| crystal | symmetry | functional | result | experimental value |
|---|---|---|---|---|
| LaHgCd | P63/mmc | PBEsol | cell volume per atom 25 A^3/atom | - |
| Cu3PaS4 | P-43m | r2SCAN | magnetization M 0.0 Bohr magnetons per atom | - |
| CrO2 (chromium(IV) oxide) | Pnma | r2SCAN | cell volume per atom 10 A^3/atom | CrO2 (P42/mnm): volume = 9.50 Å³/atom (diffraction) |
| BaGe2S5 | Cm | HSE06 | calculated energy band gap 2.6 eV | - |